## NaSbSeTe, 2D slab, uniaxial Δa/a$_{0}$ = -1.2%, with a the shortest lattice vector
r2SCAN+D3(BJ) results
ionization energy: 4.5 eV

## Ag$_{2}$NiSn (P4/nmm), +2% biaxial strain parallel to (110)
DFT (PBEsol) results
density of states within about 0.2 eV of the Fermi level: 0.484 states/eV per atom
mean in-plane stress, positive in tension: 2.587 GPa

## ZnSnO$_{3}$ (C2/m)
DFT (PBEsol) results
theoretical smallest direct gap: 0.860 eV
experiment: ZnSnO3 (R-3): optical gap 3.7 eV (at an unstated temperature, by optical absorption)

## alpha-NaH$_{2}$N, [001] axis strained uniaxially by +1.5%
PBEsol+D3(BJ) results
energy relative to the unstrained cell: 0.149 meV/atom
uniaxial stress, positive in tension: 0.314 GPa

## pyrochlore Ir$_{2}$Pb$_{2}$O$_{7}$, -1% biaxial strain parallel to (111)
PET-OMat-S+D3(BJ) (machine-learned potential) results
energy relative to the unstrained cell: 2.783 meV/atom
mean in-plane stress, positive in tension: -3.570 GPa

## AgLi (P4/mmm)
RPBE results
volume: 17 Å³ per atom
experiment: AgLi (Pm-3m): volume 15.90 Å³/atom (diffraction)

## tetragonal SrTiO$_{3}$ (I4/mcm), [001] axis strained by +3%, remaining dimensions unchanged
DFT (PBEsol) results
theoretical band gap: 1.9 eV
experiment: unstrained SrTiO3 (perovskite, I4/mcm): band gap 3.26 eV (single crystal, 3 K, optical absorption)

## ZrTi3O8 (C222)
DFT (PBEsol) results
formation energy: -3.2 eV per atom

## LuScSi$_{2}$O$_{7}$ (C2), at a pressure of 4 GPa
SevenNet-0+D3(BJ) (machine-learned potential) results
volume: 12 Å³ per atom

## WP (I4$_{1}$md)
PET-MAD-S 1.6 (machine-learned potential) results
bulk modulus: 253 GPa

## Ge5S2Se3 (R-3m)
PET-OMat-S (machine-learned potential) results
bulk modulus: 56 GPa

## Al$_{4}$TeSe$_{2}$S (R3m)
PET-OMat-S+D3(BJ) (machine-learned potential) results
shear modulus (Hill average): 17.85 GPa
Young's modulus (Hill average): 44.16 GPa
elastic constant C11: 87.00 GPa
elastic constant C12: 20.28 GPa
elastic constant C13: 8.42 GPa
elastic constant C33: 33.79 GPa

## smithsonite (ZnCO$_{3}$), at a pressure of 5 GPa
DFT (PBE) results
theoretical smallest direct gap: 4.698 eV

## NaBiTi$_{2}$O$_{6}$ (P4/mmm)
DFT (PBEsol) results
volume: 12 Å³ per atom

## TiNb3CN3 (P4/mmm), +2% biaxial strain in the (001) plane, other dimensions held
PET-OMat-S (machine-learned potential) results
energy relative to the unstrained cell: 17.17 meV/atom
mean in-plane stress, positive in tension: 11.94 GPa

## CuAu-ordered Ga2AsP (P-4m2)
DFT (PBEsol) results
volume: 22 Å³ per atom

## zincblende HfN, +1.2% biaxial strain parallel to (001)
PW91 results
density of states within about 0.2 eV of the Fermi level: 0.333 states/eV per atom
mean Fermi velocity: 7.245 10⁵ m/s
energy relative to the unstrained cell: 3.872 meV/atom
mean in-plane stress, positive in tension: 3.533 GPa

## FeAs2 (Pnnm)
revPBE results
theoretical band gap: 0.3 eV
experiment: band gap 0.2 eV (marcasite)

## Cd$_{2}$Hg$_{2}$ZnTe$_{5}$ (R3m)
SevenNet-0 (machine-learned potential) results
formation energy: -0.4 eV per atom

## HfTiZr$_{2}$S$_{8}$ (C222), +3% biaxial strain parallel to (100)
GFN1-xTB (tight binding) results
energy relative to the unstrained cell: 6.976 meV/atom
mean in-plane stress, positive in tension: 1.591 GPa

## ordered Zr$_{0.5}$Hf$_{0.5}$S$_{2}$ (P4/mmm)
DFT (PBE) results
volume: 20 Å³ per atom

## KNaZn$_{2}$F$_{6}$ (Fm$\bar{3}$m), [001] axis strained uniaxially by -1.5%
DFT (PBE) results
electron effective mass: 0.45 electron masses

## VCl$_{3}$ (R$\bar{3}$), at a pressure of 6 GPa
rSCAN results
largest spin moment on one atom: 1.726 μB

## In$_{4}$PAs$_{2}$Sb (Cm)
PET-MAD-S 1.6+D3(BJ) (machine-learned potential) results
shear modulus (Hill average): 24.23 GPa
Young's modulus (Hill average): 63.53 GPa
Poisson's ratio (Hill average): 0.311
Vickers hardness (empirical estimate): 3.659 GPa
longitudinal speed of sound in a polycrystal: 4.009 km/s
transverse speed of sound in a polycrystal: 2.100 km/s